rev-vdW-DF2 predicts that Pt2Hf2S3Se5 (P3m1) (at 8 GPa) has a volume per atom of 19 Å3/atom.
r2SCAN predicts that Nb7Pt intermetallic (R-3m) has a volume per atom of 18 Å3/atom.
GFN1-xTB (tight binding) gives Ga3Al5P6Sb2 (Cm) a volume per atom of 23 Å3/atom.
r2SCAN predicts that 9R-BaRuO3 (R-3m) (-0.75% uniaxial strain along [1-100]) has a volume per atom of 14 Å3/atom. Measurements on unstrained BaRuO3 (R-3m) find a volume of 13.78 Å³/atom (diffraction).
N12 gives MnHg3Se4 (P-43m) a volume per atom of 28 Å3/atom.
HSE06 predicts that Nb3W2Mo3 (Immm) (+2% biaxial strain in the (001) plane) has a volume per atom of 17 Å3/atom.
r2SCAN predicts that Ta4V6SnSi (tantalum vanadium tin silicide) (P-3m1) has a volume per atom of 15 Å3/atom.
r2SCAN predicts that CoGa2 intermetallic (P4/mmm) has a volume per atom of 15 Å3/atom.